Calculated properties

With r2SCAN with HSE06 band edges, we obtain for substitutional Mg on the Ga site (MgGa) in Ga2Ca3N4 [C2/c] (under the most favorable growth conditions for the defect) a formation energy ΔEf with the Fermi level at the center of the bandgap of 0.25 eV.

Calculations on MgSr2P2 [Cmc21] with HSE06 + spin-orbit coupling yield a ratio of electrical conductivity to relaxation time at 900 K without doping of 2.9e-05 ×10¹⁸ per Ω m s.

Calculations on C26H22Cl2IrN6 [P-1] with r2SCAN+rVV10 yield a nearest-neighbour Ir–Cl distance of 2.35 Å.

Calculations on NbN (100)/ML PbI2 with r2SCAN+rVV10 with HSE06 band edges (remark: the sheet didn't stay whole; this method failed a lab check: a barrier's change between two contacts, against spectra) yield an n-type barrier height of 0.085 eV.

With r2SCAN, we obtain for CaNiAuSi2 [I-4m2] an electric field gradient Vzz at Au of 1.69 ×10²¹ V/m², a η of the EFG at Au of 0.00, an absolute value of eQV_zz/h at the gold nucleus of 22.4 MHz and a highest pure quadrupole resonance frequency of gold of 11.2 MHz.

Calculations on O on N's site in ScAl3N4 [Cm] (site 2a at 0.56 0 0.25, in the growth that favours it most) with r2SCAN with HSE06 band edges (remark: further charges may be stable) yield a formation energy ΔEf with the Fermi level at the center of the bandgap of -0.36 eV.

With r2SCAN, we obtain for hexagonal Pt3U an electric field gradient Vzz at Pt of 22.2 ×10²¹ V/m² and a η of the EFG at Pt of 0.21.

With r2SCAN + spin-orbit coupling, we obtain for Eu2H3Cl [P-3m1] an orbital moment of Eu for c-axis magnetisation of -0.038 μ_B.

Calculations on AuY5Sb2 [Pnma] with r2SCAN+rVV10 yield an electric field gradient Vzz at Au of 14.2 ×10²¹ V/m², a η of the EFG at Au of 0.84, an absolute value of eQV_zz/h at the gold nucleus of 188 MHz and a highest pure quadrupole resonance frequency of gold of 105 MHz.

Calculations on substitutional F on the Se site (FSe) in BiSiSe3 [R-3] with HSE06 yield a (-/+) level relative to the valence band maximum of 0.59 eV and a (-/+) level's depth below the conduction band minimum of 0.71 eV.

With r2SCAN + spin-orbit coupling, we obtain for mobile holes (h⁺) in PdNb2Se2S4 [C2/m] (remark: The undoped crystal's own electrons and holes change the coefficient by 10 μV/K or more up to 10²¹ per cm³ at 300 K, up to 10²¹ at 600 K and up to 10²¹ at 900 K, and the second set's often at heavier doping and lower temperature too. Those values, of which some even have their sign reversed, hang on the overlap, and on giving electrons and holes the same relaxation time. r2SCAN can close a real gap) a thermopower S with 1e+18 carriers/cm³ at room temperature of -6 μV K⁻¹ and a thermopower S with 1e+19 carriers/cm³ at room temperature of -6 μV K⁻¹.

Calculations on ordered In0.25Al0.75Te [P63mc] with r2SCAN + spin-orbit coupling (remark: The undoped crystal's own electrons and holes change the coefficient by 10 μV/K or more up to 10¹⁸ per cm³ at 900 K, and the second set's often at heavier doping and lower temperature too. Those values hang on the gap, and on giving electrons and holes the same relaxation time. r2SCAN usually makes a gap too narrow. HSE06 gives these bands a gap of 1.27 eV) yield an undoped a-axis Seebeck coefficient at 600 K of -567 μV K⁻¹.

Calculations on substitutional Sn on the As site (SnAs) in FeSi4As4 [P1] (1a site (0.33, 0.23, 0.77), most favorable growth conditions for the defect) with r2SCAN with HSE06 band edges yield a ΔEf(q = +1) with the Fermi energy at the VBM of 0.90 eV.

With r2SCAN, we obtain for La6CoPtAu2 [P21/c] an electric field gradient Vzz at Au of -12.3 ×10²¹ V/m², a η of the EFG at Au of 0.94, an absolute value of eQV_zz/h at the gold nucleus of 162 MHz and a highest pure quadrupole resonance frequency of gold of 92.4 MHz.

With r2SCAN + spin-orbit coupling, we obtain for K2MnBr4Cl2 [I4/mmm] an orbital moment of Br for c-axis magnetisation of 0.015 μ_B.

Calculations on Ga3IrNi2Hf3 [P-62m] with r2SCAN yield an electric field gradient Vzz at Ir of 33.1 ×10²¹ V/m², a η of the EFG at Ir of 0.00, an absolute value of eQV_zz/h at the iridium nucleus of 654 MHz and a highest pure quadrupole resonance frequency of iridium of 327 MHz.

Calculations on RbZn2BO3Cl2 [R32] (300 K) with r2SCAN yield a lattice contribution to the thermal conductivity parallel to a of 1.6 W m-1 K-1, a lattice thermal conductivity along [010] of 1.6 W m-1 K-1 and a c-axis lattice thermal conductivity of 0.86 W m-1 K-1.

With r2SCAN, we obtain for FeRuAl2 [I4/mmm] a hull distance of 109 meV/atom, a cohesive energy Ec of 5.01 eV per atom, a density of states at the Fermi level of 0.65 per eV per atom, a γ_bare of 6.16 mJ/(mol K²) and a mass density of 6.70 g/cc.

With r2SCAN+rVV10, we obtain for recoil-free γ-ray resonance absorption by gold-197 in AuSbSe [Cm] a quadrupole splitting ΔEQ of Au of 2.86 mm/s, an electric field gradient Vzz at Au of 27.0 ×10²¹ V/m² and a η of the EFG at Au of 0.01.

Calculations on Zn on S's site in MgZn3S4 [P-43m] with r2SCAN with HSE06 band edges (remark: further charges may be stable) yield a (2+/4+) level relative to the valence band maximum of 0.13 eV and a (2+/4+) level's depth below the conduction band minimum of 3.44 eV.

Calculations on Np2ScCs3Te6 [C2/m] with r2SCAN+rVV10 yield a bandgap calculated with spin–orbit coupling (SOC) of 0.40 eV.

Experimentally, InCuS2 (I-42d) has a band gap of 1.55 eV (chalcopyrite, single crystal, 4.2 K, photoluminescence). With G0W0@HSE06, we obtain for roquesite (InCuS2) (r²SCAN-relaxed geometry) a theoretical min. direct gap of 1.48 eV.

Calculations on Pnma BaSi2O5(100) on P63mc PbI2(0001) [4H polytype] with r2SCAN+rVV10 with HSE06 band edges (remark: this method missed its lab check) yield a VBM of BaSi2O5 relative to PbI2 of -0.03 eV and a CBM of BaSi2O5 relative to PbI2 of 4.60 eV.

With r2SCAN + spin-orbit coupling, we obtain for Zn4Cu5V [P4/mmm] a MAE/V of -0.0098 MJ/m³ and a MCA energy of -0.0077 meV per magnetic atom.

Calculations on conduction-band electrons in Ba2Ge [Pnma] with HSE06 + spin-orbit coupling yield a maximum S²σ/τ at 600 K of 10 ×10¹⁰ W/(m K² s) and a maximum S²σ/τ at 900 K of 21 ×10¹⁰ W/(m K² s).

Calculations on SrMgPt2Al [I-4m2] with r2SCAN yield an electric field gradient Vzz at Pt of -20.7 ×10²¹ V/m² and a η of the EFG at Pt of 0.70.

With r2SCAN, we obtain for AuCu3Ca2Ge4 [P-4m2] an absolute value of eQV_zz/h at the gold nucleus of 41.6 MHz and a highest pure quadrupole resonance frequency of gold of 20.8 MHz.

Calculations on substitutional Au on the Ga site (AuGa) in GaAs with HSE06 (remark: further charges may be stable) yield a zero-phonon line for hole capture in charge state -2 of 0.87 eV, a lattice reorganization energy λ (h⁺ capture, initial q = -2) of 0.13 eV, an average vibrational quantum for hole capture by a center of charge -2 of 24 meV, a luminescence band maximum for radiative capture of a hole by the defect with charge -2 of 0.74 eV and an emission FWHM at room temperature for hole capture in charge state -2 of 0.20 eV.

Calculations on substitutional Tm on the Pr site (TmPr) in orthorhombic perovskite InPrO3 (under the most favorable growth conditions for the defect) with r2SCAN with HSE06 band edges (remark: further charges may be stable) yield a ΔEf(q = 0) with the Fermi energy at the VBM of 0.58 eV.

Calculations on CaGe2 on F-terminated diamond(111) with r2SCAN yield an interfacial energy of -6.85 J m⁻².

Calculations on BaPt2GaGe [P4/nmm] with r2SCAN yield an absolute value of eQV_zz/h at the germanium nucleus of 0.352 MHz and a highest pure quadrupole resonance frequency of germanium of 0.059 MHz.

Calculations on AgAsTeO6 [P-31c] with r2SCAN with HSE06 band edges yield a p-type pinning energy E_pin(p) − E_VBM of 0.44 eV and a depth of the n-type pinning level below EC of 0.41 eV.